Simulation summary

Hg<sub>3</sub>AsSe<sub>4</sub>I (P6<sub>3</sub>mc, hexagonal), S<sub>Se</sub> defect (next to 1 As and 2 Hg), 1/16 substitution by PBE+D3(BJ) → lattice parameter a 7.779 Å, cell parameter along the c axis 9.771 Å, average distance from the dopant site to its 3 nearest neighbors 2.505 Å, change in average atomic volume -0.416 %
Ag3AsSe4 (I-42m), Hg substituting for Ag (site 1 of 2), 1 in 12 by r²SCAN → lattice parameter a 6.031 Å, cell parameter along the c axis 11.61 Å, average distance from the dopant site to its 4 nearest neighbors 2.686 Å, change in average atomic volume 1.057 %
InAl<sub>2</sub>N<sub>3</sub> (Cmc2<sub>1</sub>, orthorhombic), Ge<sub>In</sub> defect, 1/6 substitution by GGA-PBE → lattice parameter a 9.790 Å, lattice parameter b 5.636 Å, cell parameter along the c axis 5.247 Å, average distance from the dopant site to its 4 nearest neighbors 1.983 Å, change in average atomic volume -0.770 %
MgZnO<sub>2</sub> (Pmn2<sub>1</sub>, orthorhombic), biaxial ε<sub>∥</sub> = +2% in (001) ({0001} in hexagonal indices) by GGA-PBEsol → lattice parameter a 3.334 Å, lattice parameter b 5.719 Å, cell parameter along the c axis 5.047 Å
24R-SiC (R3m), Al substituting for Si (site 6 of 8), 4.17% Al by GGA-PBEsol → lattice parameter a 3.086 Å, cell parameter along the c axis 60.55 Å, average distance from the dopant site to its 4 nearest neighbors 1.986 Å, change in average atomic volume 0.695 %
face-centered cubic Pd by GGA-PBE → lattice parameter a 3.944 Å, calculated density 11.52 g/cm³, mean nearest-neighbour (NN) spacing 2.789 Å, avg. distance from Pd to its 12 NNs 2.789 Å; vs experiment: a = 3.89 Å (cubic), density 12 g/cm³ (cubic, 293 K)
PtNi<sub>4</sub> (C2/m, monoclinic) by GGA-PBEsol → lattice parameter a 8.344 Å, lattice parameter b 2.586 Å, cell parameter along the c axis 6.163 Å, calculated density 12.46 g/cm³, mean nearest-neighbour (NN) spacing 2.455 Å, β (conventional cell) 120.5 °
Mg<sub>2</sub>ZnO<sub>3</sub> (Immm, orthorhombic), Ga<sub>Zn</sub> defect, 1/5 substitution by GGA-PBE → lattice parameter a 3.048 Å, lattice parameter b 4.294 Å, cell parameter along the c axis 9.132 Å, average distance from the dopant site to its 6 nearest neighbors 2.136 Å, change in average atomic volume 1.751 %
In<sub>3</sub>Al<sub>2</sub>P<sub>2</sub>As<sub>3</sub> (Cm, monoclinic) by r²SCAN → lattice parameter a 13.70 Å, lattice parameter b 4.138 Å, cell parameter along the c axis 10.11 Å, calculated density 4.556 g/cm³, mean nearest-neighbour (NN) spacing 2.451 Å, β (conventional cell) 119.3 °
In<sub>3</sub>Al<sub>4</sub>P<sub>5</sub>As<sub>2</sub> (P1, triclinic), Ge<sub>As</sub> defect (next to 1 Al and 3 In), 1/4 substitution by GGA-PBE → lattice parameter a 4.016 Å, lattice parameter b 7.056 Å, cell parameter along the c axis 12.33 Å, average distance from the dopant site to its 4 nearest neighbors 2.576 Å, change in average atomic volume 0.053 %
HfZrN<sub>2</sub> (P-6m2, hexagonal), Sc<sub>Zr</sub> defect, 1/9 substitution by r²SCAN → lattice parameter a 3.157 Å, cell parameter along the c axis 5.446 Å, average distance from the dopant site to its 6 nearest neighbors 2.294 Å, change in average atomic volume -0.281 %
shandite-type Ni<sub>3</sub>Sn<sub>2</sub>S<sub>2</sub>, Te<sub>S</sub> defect, 1/8 substitution by GGA-PBEsol → lattice parameter a 5.433 Å, cell parameter along the c axis 13.28 Å, change in average atomic volume 2.241 %
cubic Ag<sub>2</sub>O by GGA-PBEsol → lattice parameter a 4.702 Å, calculated density 7.402 g/cm³, mean nearest-neighbour (NN) spacing 2.036 Å, minimum interatomic distance 2.036 Å; vs experiment: a = 4.72 Å (cuprite), density 7.22 g/cm³ (cubic, 298 K)
AgSe (F-43m, cubic) by GGA-PBEsol → lattice parameter a 5.841 Å
CaBe2Ge2 (P4/nmm) by GGA-PBEsol → lattice parameter a 3.997 Å, cell parameter along the c axis 9.804 Å, calculated density 4.312 g/cm³, mean nearest-neighbour (NN) spacing 2.475 Å, minimum interatomic distance 2.277 Å; vs experiment: a = 4.02, c = 9.92 Å (diffraction), density 4.21 g/cm³ (CaBe2Ge2 type, X-ray diffraction)
InGaN<sub>2</sub> (P3m1, trigonal) by GGA-PBEsol → lattice parameter a 3.350 Å, cell parameter along the c axis 5.492 Å, calculated density 6.610 g/cm³, mean nearest-neighbour (NN) spacing 1.993 Å, avg. distance from In to its 4 NNs 2.115 Å
NbWSSe<sub>3</sub> (P3m1, trigonal), Bi<sub>Se</sub> defect (site 2 of 3), 16.7% Bi doping by r2SCAN+D3(BJ) → lattice parameter a 3.338 Å, cell parameter along the c axis 13.04 Å, average distance from the dopant site to its 3 nearest neighbors 2.992 Å, change in average atomic volume 1.869 %
Ga<sub>2</sub>SeS (P3m1, trigonal) by PBE+D3(BJ) → lattice parameter a 3.696 Å, cell parameter along the c axis 15.61 Å
diamond cubic Si, Ga<sub>Si</sub> defect, 1/54 substitution by GGA-PBEsol → lattice parameter a 5.438 Å, average distance from the dopant site to its 4 nearest neighbors 2.374 Å, change in average atomic volume 0.253 %
rutile GeO<sub>2</sub>, Cl<sub>O</sub> defect, 1/16 substitution by GGA-PBE → lattice parameter a 4.630 Å, cell parameter along the c axis 2.976 Å, average distance from the dopant site to its 3 nearest neighbors 2.310 Å, change in average atomic volume 8.622 %
In4GaP3As2 (Cm) by GGA-PBEsol → lattice parameter a 7.198 Å, lattice parameter b 4.156 Å, cell parameter along the c axis 17.18 Å
CoPt<sub>2</sub>Ni (Pmmm, orthorhombic) by GGA-PBEsol → lattice parameter a 2.667 Å, lattice parameter b 3.616 Å, cell parameter along the c axis 5.338 Å, calculated density 16.38 g/cm³, mean nearest-neighbour (NN) spacing 2.612 Å, minimum interatomic distance 2.612 Å
Ge3Si3N8 (P31c) by GGA-PBE → lattice parameter a 8.023 Å, cell parameter along the c axis 5.832 Å
GeBi2Te4 (R3m), I substituting for Te (next to 3 Bi), 1 in 16 by rVV10 → lattice parameter a 4.443 Å, cell parameter along the c axis 42.46 Å, average distance from the dopant site to its 3 nearest neighbors 3.251 Å, change in average atomic volume 1.373 %
In<sub>4</sub>GaAs<sub>2</sub>Sb<sub>3</sub> (Cm, monoclinic) by r²SCAN → lattice parameter a 14.71 Å, lattice parameter b 4.451 Å, cell parameter along the c axis 10.92 Å
MnZnO<sub>3</sub> (R32, rhombohedral), Pr<sub>Mn</sub> defect, 1/8 substitution by GGA-PBEsol → lattice parameter a 5.073 Å, cell parameter along the c axis 13.34 Å, average distance from the dopant site to its 6 nearest neighbors 2.207 Å, change in average atomic volume 3.778 %
Ru<sub>4</sub>GeSi<sub>3</sub> (R3, rhombohedral), Ir<sub>Ru</sub> defect (next to 1 Ge, 6 Ru and 6 Si), 1/16 substitution by GGA-PBE → lattice parameter a 6.726 Å, cell parameter along the c axis 8.355 Å, average distance from the dopant site to its 13 nearest neighbors 2.743 Å, change in average atomic volume 0.269 %
hexagonal Y-Ru-Al compound YRu3Al2 (P6/mmm), Bi substituting for Al, 1 out of 12 by GGA-PBEsol → lattice parameter a 5.449 Å, cell parameter along the c axis 3.942 Å, average distance from the dopant site to its 6 nearest neighbors 2.625 Å, change in average atomic volume 1.984 %
rhombohedral K<sub>2</sub>Sn<sub>2</sub>O<sub>3</sub> (R-3m, rhombohedral), Sb<sub>Sn</sub> defect, 1/8 substitution by GGA-PBE → lattice parameter a 6.114 Å, cell parameter along the c axis 14.33 Å, average distance from the dopant site to its 3 nearest neighbors 2.014 Å, change in average atomic volume -1.923 %
beta-Ag2Te (P21/c), As substituting for Te, 1 in 8 by r²SCAN → lattice parameter a 7.952 Å, lattice parameter b 4.468 Å, cell parameter along the c axis 8.994 Å, average distance from the dopant site to its 8 nearest neighbors 2.774 Å, change in average atomic volume -2.352 %
Zr<sub>2</sub>CN (R-3m, rhombohedral), Se<sub>N</sub> defect, 1/7 substitution by GGA-PBEsol → lattice parameter a 3.307 Å, cell parameter along the c axis 16.24 Å, average distance from the dopant site to its 6 nearest neighbors 2.529 Å, change in average atomic volume 4.403 %
SiGe (I-4m2, tetragonal) by r²SCAN → lattice parameter a 3.922 Å, cell parameter along the c axis 16.65 Å